DFT results

DFT-PBEsol predicts that Zn5S2SeTe2 (R3m) (+1.5% uniaxial strain along [1-100]) has a lowest optical-branch frequency at the BZ center (negative for an imaginary mode) of 32.75 cm^-1.
GFN1-xTB (tight binding) gives cubic Rh7Ga (Fm-3m, No. 225) a lowest optical-branch frequency at the BZ center (negative for an imaginary mode) of 110.7 cm^-1.
DFT-PBEsol gives rhombohedral CsK2InCl6 (R3, No. 146) (biaxially strained by -1% in the (0001) plane) a lowest optical-branch frequency at the BZ center (negative for an imaginary mode) of 40.04 cm^-1, a mean electronic dielectric constant ε∞ of 2.571, a polarization-averaged long-wavelength refractive index of 1.604 and a birefringence (ne − no) of -0.002.
PET-MAD-S 1.6 (machine-learned potential) gives triclinic Cu2ZnGeTe2Se2 (P1, No. 1) a lowest optical-branch frequency at the BZ center (negative for an imaginary mode) of 56.89 cm^-1.
rev-vdW-DF2 predicts that tetragonal TaNbN (P4/nmm, No. 129) has a lowest optical-branch frequency at the BZ center (negative for an imaginary mode) of 99.40 cm^-1.
HISS predicts that tetragonal MnCo2Pt (P4/mmm, No. 123) has a lowest optical-branch frequency at the BZ center (negative for an imaginary mode) of 152.1 cm^-1.
Stillinger-Weber (force field) gives rhombohedral CdZn3S4 (R3m, No. 160) (P = 3 GPa) a lowest optical-branch frequency at the BZ center (negative for an imaginary mode) of 69.77 cm^-1.
DFT-r2SCAN gives Li2O (Pnma) (+1% uniaxial strain along [010], other dimensions held) a lowest optical-branch frequency at the BZ center (negative for an imaginary mode) of 156.2 cm^-1, a mean electronic dielectric constant ε∞ of 2.868 and a polarization-averaged long-wavelength refractive index of 1.694. As measured, unstrained Li2O (Fm-3m) has an electronic permittivity of 2.68 (infrared reflectivity) and a refractive index of 1.64 (at 590 nm).
DFT-r2SCAN predicts that orthorhombic CaCu2 (Imma, No. 74) (at the lattice parameters of CaAu2) has a lowest optical-branch frequency at the BZ center (negative for an imaginary mode) of -52.19 cm^-1.
SOGGA gives cubic TiFeIrIn (F-43m, No. 216) a lowest optical-branch frequency at the BZ center (negative for an imaginary mode) of 197.1 cm^-1.
DFT (LDA) gives α-FeSi2 (+2% [001] uniaxial strain) a lowest optical-branch frequency at the BZ center (negative for an imaginary mode) of 230.6 cm^-1.
DFT-PBEsol predicts that rhombohedral CaBiO3 (R3, No. 146) has a lowest optical-branch frequency at the BZ center (negative for an imaginary mode) of 100.1 cm^-1, a mean electronic dielectric constant ε∞ of 5.331, a polarization-averaged long-wavelength refractive index of 2.309 and a birefringence (ne − no) of -0.018.
DFT-PBEsol predicts that rhombohedral TiV2MoSe6 (R3, No. 146) (remark: doubtful) has a lowest optical-branch frequency at the BZ center (negative for an imaginary mode) of 51.95 cm^-1.
DFT-PBEsol gives tetragonal Pb2CdSnTe4 (P4mm, No. 99) a lowest optical-branch frequency at the BZ center (negative for an imaginary mode) of -25.83 cm^-1.
PET-OMAD-S (machine-learned potential) predicts that monoclinic Al2GaB2P5 (Cm, No. 8) ([010] axis strained by +4.5%, remaining dimensions unchanged) has a lowest optical-branch frequency at the BZ center (negative for an imaginary mode) of 103.8 cm^-1.
DFT (LDA) gives trigonal GeSb4Se7 (P-3m1, No. 164) a lowest optical-branch frequency at the BZ center (negative for an imaginary mode) of 23.20 cm^-1.